crystal  space group  experiment  theory  remark  volume [Å³ per atom]
cubic Ba2NiWO6  Fm-3m  volume = 13.11 Å³/atom (diffraction)  GGA-PBEsol  -  12.8
cubic TiCo  Pm-3m  -  GGA-PBE  not the ground state  13.3
orthorhombic ScVAl2Sb2  F222  -  GGA-PBEsol  -  18.6
In2Al2As2SbP  Pm  -  GGA-PBE  -  27.2